Computed values

compound & symmetry & system & method & result & expt. \\
\hline
Ti₃NiSi₄ & Pmc2₁ & under biaxial strain of -1% in the (001) plane & DFT-PBE & cell length a 3.611 Å; lattice constant b 9.520 Å; lattice parameter c 6.635 Å; ρ 4.582 g/cm^3; mean distance to the closest neighbouring atom 2.434 Å; distance from silicon to the closest atom in its first coordination shell 2.371 Å & - \\
HfZr₂NbO₈ & I4̄ & uniaxial [001] strain of -1% & DFT-PBE & cell length a 5.107 Å; lattice parameter c 10.38 Å; ρ 7.136 g/cm^3; mean distance to the closest neighbouring atom 2.036 Å; distance from niobium to the closest atom in its first coordination shell 1.979 Å; maximum distance from Nb to its first-shell neighbors 1.979 Å & - \\
B2 TiRu & Pm3̄m & - & DFT-PBE & cell length a 3.081 Å; ρ 8.460 g/cm^3; mean distance to the closest neighbouring atom 2.668 Å & a = 3.06 Å \\
H2NiO2 & P-3m1 & +1.5% biaxial strain in the (0001) plane & rev-vdW-DF2 & cell length a 3.190 Å; lattice parameter c 4.391 Å; ρ 3.978 g/cm^3; mean distance to the closest neighbouring atom 1.201 Å; distance from nickel to the closest atom in its first coordination shell 2.086 Å; maximum distance from Ni to its first-shell neighbors 2.086 Å & unstrained H2NiO2 (beta, layered brucite type, P-3m1): a = 3.12 Å; unstrained H2NiO2 (theophrastite, P-3m1): density = 3.95 g/cm³ (calculated from X-ray cell) \\